crystal; symmetry; case; measured; functional; remark; result
ZnAu2Hf; Fm-3m; -; -; PBEsol; -; Voigt-Reuss-Hill Poisson ratio ν_VRH 0.431
W (tungsten); Im-3m; -; Poisson's ratio = 0.28 (polycrystal, 295 K), longitudinal speed of sound = 5180 m/s, or 5.18 km/s (298 K, annealed), transverse speed of sound = 2.86 km/s (298 K), Debye temperature = 400 K (bcc); PBEsol; -; "Voigt-Reuss-Hill Poisson ratio ν_VRH 0.295; longitudinal sound velocity v_l (polycrystalline) 5.230 km s⁻¹; isotropic aggregate V_S 2.819 km s⁻¹; Debye temperature from elastic constants 374.3 K; density of states within about 0.4 eV of the Fermi energy 0.487 states/eV per atom"
cubic aluminum nitride; F-43m; -; "AlN (P63mc): Poisson's ratio = 0.238 (ceramic); AlN (hexagonal, P63mc): Debye temperature = 950 K (from elastic constants, from polycrystalline elastic constants); AlN (wurtzite, P63mc): longitudinal speed of sound = 10127 m/s, transverse speed of sound = 6333 m/s"; LDA; -; "Voigt-Reuss-Hill Poisson ratio ν_VRH 0.262; longitudinal sound velocity v_l (polycrystalline) 10.58 km s⁻¹; isotropic aggregate V_S 6.006 km s⁻¹; Debye temperature from elastic constants 914.0 K"
KI; Fm-3m; at 3 GPa; KI (Fm-3m) at ambient pressure: Poisson's ratio = 0.265 (298.15 K); PBEsol; -; Voigt-Reuss-Hill Poisson ratio ν_VRH 0.357
zincblende gallium nitride; F-43m; -; "GaN (P63mc): longitudinal speed of sound = 7.799 km/s (single crystal, average of measured single-crystal elastic constants), transverse speed of sound = 4.44 km/s (from the single-crystal elastic constants); GaN (wurtzite, P63mc): Poisson's ratio = 0.23, Debye temperature = 600 K"; PBEsol; -; "Voigt-Reuss-Hill Poisson ratio ν_VRH 0.262; longitudinal sound velocity v_l (polycrystalline) 7.342 km s⁻¹; isotropic aggregate V_S 4.170 km s⁻¹; Debye temperature from elastic constants 613.9 K"
B1 indium nitride; -; -; InN (P63mc): Debye temperature = 660 K (calorimetric, fit over narrow temperature range, heat capacity Debye fit); PBEsol; -; "Voigt-Reuss-Hill Poisson ratio ν_VRH 0.256; longitudinal sound velocity v_l (polycrystalline) 6.106 km s⁻¹; isotropic aggregate V_S 3.498 km s⁻¹; Debye temperature from elastic constants 498.6 K; density of states within about 0.4 eV of the Fermi energy 0.029 states/eV per atom"
AlTi3C; Pm-3m; -; Poisson's ratio = 0.25 (powder); PBEsol; -; "Voigt-Reuss-Hill Poisson ratio ν_VRH 0.228; longitudinal sound velocity v_l (polycrystalline) 8.475 km s⁻¹; isotropic aggregate V_S 5.028 km s⁻¹; Debye temperature from elastic constants 684.5 K"
Mg2Pb; Fm-3m; -; Poisson's ratio = 0.21, Debye temperature = 274 K; PBEsol; -; "Voigt-Reuss-Hill Poisson ratio ν_VRH 0.261; longitudinal sound velocity v_l (polycrystalline) 3.571 km s⁻¹; isotropic aggregate V_S 2.030 km s⁻¹; Debye temperature from elastic constants 225.3 K"
AgIrW2; Pmm2; -; -; PBEsol; -; "Voigt-Reuss-Hill Poisson ratio ν_VRH 0.305; longitudinal sound velocity v_l (polycrystalline) 5.067 km s⁻¹; isotropic aggregate V_S 2.685 km s⁻¹; Debye temperature from elastic constants 361.1 K"
TaMo2CN2; P-6m2; -; -; PBEsol; -; "Voigt-Reuss-Hill Poisson ratio ν_VRH 0.229; longitudinal sound velocity v_l (polycrystalline) 7.912 km s⁻¹; isotropic aggregate V_S 4.689 km s⁻¹; Debye temperature from elastic constants 712.5 K"
bcc rubidium; -; -; Poisson's ratio = 0.3 (bcc, 298 K); WC; doubtful; Voigt-Reuss-Hill Poisson ratio ν_VRH 0.313
beta-F2Pb; -; -; Poisson's ratio = 0.334 (fluorite, 298 K, Hill average of single-crystal elastic constants, resonance), longitudinal speed of sound = 3.431 km/s (fluorite, 300 K, Hill average of single-crystal elastic constants, ultrasonic pulse), transverse speed of sound = 1.7 km/s (fluorite, 298 K, Hill average of single-crystal elastic constants, resonance), Debye temperature = 221.2 K (fluorite, 300 K, from elastic constants, from room-temperature elastic constants, Hill average, ultrasonic pulse); PBEsol; -; "Voigt-Reuss-Hill Poisson ratio ν_VRH 0.359; longitudinal sound velocity v_l (polycrystalline) 3.710 km s⁻¹; isotropic aggregate V_S 1.741 km s⁻¹; Debye temperature from elastic constants 226.7 K"
AlGaN2; P3m1; ε_biax = +1% in the (11-20) plane; -; PBEsol; -; "Voigt-Reuss-Hill Poisson ratio ν_VRH 0.248; longitudinal sound velocity v_l (polycrystalline) 8.460 km s⁻¹; isotropic aggregate V_S 4.895 km s⁻¹; Debye temperature from elastic constants 725.3 K"
antifluorite dipotassium oxide; Fm-3m; -; -; PET-OMAD-S (machine-learned potential); -; "Voigt-Reuss-Hill Poisson ratio ν_VRH 0.320; longitudinal sound velocity v_l (polycrystalline) 4.378 km s⁻¹; isotropic aggregate V_S 2.251 km s⁻¹; Debye temperature from elastic constants 271.4 K"
rocksalt lanthanum antimonide; Fm-3m; -; Debye temperature = 190 K (NaCl type, single crystal); PBE; -; "Voigt-Reuss-Hill Poisson ratio ν_VRH 0.264; longitudinal sound velocity v_l (polycrystalline) 3.845 km s⁻¹; isotropic aggregate V_S 2.178 km s⁻¹; Debye temperature from elastic constants 220.3 K"
fluorite-type cobalt disilicide; -; -; Debye temperature = 510 K; PBEsol; -; "Voigt-Reuss-Hill Poisson ratio ν_VRH 0.317; longitudinal sound velocity v_l (polycrystalline) 7.732 km s⁻¹; isotropic aggregate V_S 4.005 km s⁻¹; Debye temperature from elastic constants 575.2 K"
alpha-chromium; -; -; Poisson's ratio = 0.21 (293 K), longitudinal speed of sound = 6608 m/s (293 K), transverse speed of sound = 4.005 km/s (polycrystal, 293 K), Debye temperature = 630 K (low-temperature value); PBEsol; -; "Voigt-Reuss-Hill Poisson ratio ν_VRH 0.299; longitudinal sound velocity v_l (polycrystalline) 7.701 km s⁻¹; isotropic aggregate V_S 4.126 km s⁻¹; Debye temperature from elastic constants 614.7 K"
rocksalt calcium telluride; Fm-3m; -; -; PBEsol; -; "Voigt-Reuss-Hill Poisson ratio ν_VRH 0.241; longitudinal sound velocity v_l (polycrystalline) 4.084 km s⁻¹; isotropic aggregate V_S 2.385 km s⁻¹; Debye temperature from elastic constants 250.0 K"
Cu2TaTi; Pmmm; -; -; PBEsol; -; "Voigt-Reuss-Hill Poisson ratio ν_VRH 0.353; longitudinal sound velocity v_l (polycrystalline) 4.779 km s⁻¹; isotropic aggregate V_S 2.275 km s⁻¹; Debye temperature from elastic constants 315.5 K"
RuSe2; Pa-3; -; -; PBEsol; -; "Voigt-Reuss-Hill Poisson ratio ν_VRH 0.237; longitudinal sound velocity v_l (polycrystalline) 5.994 km s⁻¹; isotropic aggregate V_S 3.519 km s⁻¹; Debye temperature from elastic constants 449.2 K"
zincblende boron phosphide; F-43m; shear strain of +3.38% between the [110] and [001] directions; "unstrained BP (F-43m): Poisson's ratio = 0.19; unstrained BP (sphalerite, F-43m): Debye temperature = 980 K (approximate)"; PBEsol; -; "Voigt-Reuss-Hill Poisson ratio ν_VRH 0.135; longitudinal sound velocity v_l (polycrystalline) 11.34 km s⁻¹; isotropic aggregate V_S 7.367 km s⁻¹; Debye temperature from elastic constants 1064 K"
rocksalt rubidium chloride; -; -; Poisson's ratio = 0.297 (rock salt, 295 K, Hill average from single-crystal stiffnesses, ultrasonic pulse), longitudinal speed of sound = 3.09 km/s (B1, polycrystal), transverse speed of sound = 1.65 km/s (298 K), Debye temperature = 165 K (calorimetric, low-temperature limit); PBEsol; -; "Voigt-Reuss-Hill Poisson ratio ν_VRH 0.284; longitudinal sound velocity v_l (polycrystalline) 3.115 km s⁻¹; isotropic aggregate V_S 1.712 km s⁻¹; Debye temperature from elastic constants 173.6 K"
NiAl (nickel monoaluminide); R-3m; -; NiAl (CsCl type (B2), Pm-3m): Poisson's ratio = 0.31; PET-OMAD-S (machine-learned potential); -; "Voigt-Reuss-Hill Poisson ratio ν_VRH 0.325; longitudinal sound velocity v_l (polycrystalline) 6.262 km s⁻¹; isotropic aggregate V_S 3.186 km s⁻¹; Debye temperature from elastic constants 467.8 K"
zincblende beryllium telluride; -; 2 GPa; -; LDA; -; "Voigt-Reuss-Hill Poisson ratio ν_VRH 0.242; longitudinal sound velocity v_l (polycrystalline) 4.936 km s⁻¹; isotropic aggregate V_S 2.880 km s⁻¹; Debye temperature from elastic constants 345.6 K"
zincblende zinc sulphide; F-43m; -; Poisson's ratio = 0.29 (sphalerite, CVD material), longitudinal speed of sound = 5.31 km/s (sphalerite, mean value for mineral), transverse speed of sound = 2.78 km/s (from the shear modulus and density), Debye temperature = 315 K (cubic, 300 K); PBEsol; -; "Voigt-Reuss-Hill Poisson ratio ν_VRH 0.310; longitudinal sound velocity v_l (polycrystalline) 5.454 km s⁻¹; isotropic aggregate V_S 2.864 km s⁻¹; Debye temperature from elastic constants 356.0 K"
rocksalt niobium monocarbide; Fm-3m; -; Poisson's ratio = 0.22 (298 K), Debye temperature = 637 K (NaCl type, 298 K, diffraction, X-ray Debye-Waller factors); PBEsol; -; "Voigt-Reuss-Hill Poisson ratio ν_VRH 0.236; longitudinal sound velocity v_l (polycrystalline) 8.675 km s⁻¹; isotropic aggregate V_S 5.102 km s⁻¹; Debye temperature from elastic constants 757.1 K"
rocksalt barium selenide; -; -; -; PBEsol; -; "Voigt-Reuss-Hill Poisson ratio ν_VRH 0.259; longitudinal sound velocity v_l (polycrystalline) 3.737 km s⁻¹; isotropic aggregate V_S 2.132 km s⁻¹; Debye temperature from elastic constants 215.1 K"
L12 TaIr3; Pm-3m; -; -; PBEsol; -; "Voigt-Reuss-Hill Poisson ratio ν_VRH 0.235; longitudinal sound velocity v_l (polycrystalline) 5.579 km s⁻¹; isotropic aggregate V_S 3.284 km s⁻¹; Debye temperature from elastic constants 442.7 K"
rocksalt strontium telluride; Fm-3m; -; -; PBEsol; -; "Voigt-Reuss-Hill Poisson ratio ν_VRH 0.246; longitudinal sound velocity v_l (polycrystalline) 3.621 km s⁻¹; isotropic aggregate V_S 2.100 km s⁻¹; Debye temperature from elastic constants 209.8 K"
rocksalt tin monoselenide; -; -; "SnSe (Pnma): transverse speed of sound = 1250 m/s, or 1.25 km/s (ultrasonic pulse echo), Debye temperature = 141 K (from elastic constants, ultrasonic pulse echo); SnSe (α, Pnma): Poisson's ratio = 0.22, longitudinal speed of sound = 2717 m/s"; PET-OMAD-S (machine-learned potential); -; "Voigt-Reuss-Hill Poisson ratio ν_VRH 0.325; longitudinal sound velocity v_l (polycrystalline) 3.720 km s⁻¹; isotropic aggregate V_S 1.895 km s⁻¹; Debye temperature from elastic constants 212.6 K"
rock-salt CaS; Fm-3m; -; -; LDA; -; "Voigt-Reuss-Hill Poisson ratio ν_VRH 0.226; longitudinal sound velocity v_l (polycrystalline) 6.795 km s⁻¹; isotropic aggregate V_S 4.041 km s⁻¹; Debye temperature from elastic constants 478.9 K"
InCs; Fd-3m; -; -; PBEsol; -; "Voigt-Reuss-Hill Poisson ratio ν_VRH 0.236; longitudinal sound velocity v_l (polycrystalline) 2.347 km s⁻¹; isotropic aggregate V_S 1.380 km s⁻¹; Debye temperature from elastic constants 136.8 K"